Calculated properties

| formula | space group | system | theory | remark | result | experiment |
|---|---|---|---|---|---|---|
| Bi5SbSeTe8 | - | neutral Bi-on-Te antisite (site 2 of 8) in a sheet, 30-atom cell, from the pure elements | PET-MAD-S 1.6 (machine-learned potential) | - | defect formation energy 0.66 eV | - |
| rhombohedral WSTe | #160 | ultrathin sheet, number of layers: 1 | vdW-DF | doubtful | ionization potential 4.43 eV | - |
| rhombohedral InAlO3 | #160 | - | PBEsol | - | average volume per atom 10.9 Å³/atom | - |
| Pb5S3Te2 | R-3m | (11-20) surface, 8.6 Å film | LDA | - | ionization potential 4.92 eV | - |
| L21 VCo2Al | - | - | r2SCAN | - | density of states N(E) averaged over approximately E_F ± 0.4 eV 0.361 states/eV per atom; largest on-site spin moment 1.124 Bohr magnetons | ordered moment = 0.92 μB (for Co) |
| tetragonal Cs2SnBrCl5 | #107 | - | HSE06 | - | computed minimum vertical band gap 3.489 eV | - |
| LiFeO2 | R-3m | (11-20) surface, 5.6 Å film | PBEsol | doubtful | spin polarisation in the vicinity of the Fermi level -70.76 % | - |
| monoclinic In5AlP4As2 | #8 | germanium replacing phosphorus (Ge_P) (site 2 of 3), 1 out of 12 | r2SCAN | - | computed largest eigenvalue gap in the neighborhood of the Fermi level 0.938 eV; computed E_LUMO − E_HOMO 0.000 eV | - |
| WC-type MoN | #187 | (11-20)-oriented surface, 8.5 Å thick film | LDA | - | electron work function 4.46 eV | MoN (phase not stated): work function = 5.33 eV (capacitor top electrode material) |
| rock-salt HfC | Fm-3m | (001) surface, 11.6 Å film | rVV10 | - | density of states N(E) averaged over approximately E_F ± 0.2 eV 0.149 states/eV per atom | - |
| Ga4As3Sb | Cm | (010) surface, 10.2 Å film | vdW-DF-cx | - | ionization potential 4.88 eV | - |
| orthorhombic Ag3Sn | - | (100)-oriented surface, 9.6 Å thick film | LDA | - | electron work function 4.74 eV | - |